First-principles data

formula  space group  system  lab value  theory  mean atomic volume [Å³/atom]
BeCd4Se3Te2  Imm2  at 1 GPa  -  DFT-PBEsol  27.4
SnMgCuAgTe4  I-4  -  -  MACE-MPA-0 (machine-learned potential)  32.6
AlKS2  I-4m2  -  -  PET-MAD-S 1.6 (machine-learned potential)  22.6
GaAlCuAgTe4  I-4  -  -  DFT-PBEsol  28.3
Sc2GeO5  Cmc21  -  Sc2GeO5 (C2/c): volume = 12.69 Å³/atom (diffraction)  HSE12  12.0
IrHf2Mg  Fm-3m  -  -  r²SCAN+SOC  18.5
Ca4Nb2O9  P63/m  -  -  SevenNet-l3i5+D3(BJ) (machine-learned potential)  14.0
HfMnRuRh  F-43m  -  -  DFT-HSE06  15.6
GaZr2S4  P2/m  -  -  optB86b-vdW  23.4
Sc2WB6  P6/mmm  -  -  r²SCAN+rVV10  9.3
strontium hexafluorosilicate  Fm-3m  -  -  DFT-r2SCAN  17.3
InAsSb2Se2Te4  Pm  -  -  BEEF-vdW  31.2
NiMoP2  P63/mmc  -  -  HISS  12.9
ScLu3S4F4  I4mm  -  -  PBE0+SOC  15.0
Sn2Ge4Se2Te3S  Cm  -  -  DFT-HSE06  26.9
Cd4MgSe5  R3m  +2.4% biaxial strain in the (0001) plane  -  r²SCAN+D3(BJ)-ATM  28.7
SnRh6W  P4/mmm  -  -  PET-OMat-S (machine-learned potential)  14.9
AlGaAs2  Pmc21  -  -  DFT (LDA)  22.3
CaTaO3  P4/mbm  -  -  r²SCAN+D3(BJ)-ATM  12.2
orthorhombic copper germanium selenide  -  -  Cu2GeSe3 (Cc): volume = 21.48 Å³/atom (293 K, diffraction)  DFT-r2SCAN  21.6
LaCO3F  P-62m  -  -  PET-MAD-S 1.6 (machine-learned potential)  12.5
SnAlMg4  P4/mmm  -  -  DFT-PBEsol  24.8
HfSi3O8  C2/m  -  -  DFT-r2SCAN  8.9
SiGe5P6  Cm  -  -  rVV10  22.4
In2O3  C2/m  -3% uniaxial strain along [100]  unstrained In2O3 (R-3c): volume = 12.61 Å³/atom (diffraction)  r²SCAN+D4  12.1
GaTi3C  Pm-3m  -  -  DFT-PBEsol  14.0
Cu4Ti3  I4/mmm  -1% uniaxial strain along [001]  unstrained Cu4Ti3 (I4/mmm): volume = 13.86 Å³/atom (diffraction)  DFT-HSE06  13.8
AuAg4Ca  R3m  -  -  PET-OMAD-S (machine-learned potential)  19.1
Al3Ru2  I4/mmm  -2% uniaxial strain along [100]  -  DFT-r2SCAN  13.4
ZnHgMg2Cd2S6  Cm  -  -  DFT-r2SCAN  23.5
ZnMgK2F6  Fm-3m  -  -  PET-MAD-S 1.6 (machine-learned potential)  12.9
YRuZnSi2  I-4m2  -  -  DFT-PBEsol  16.1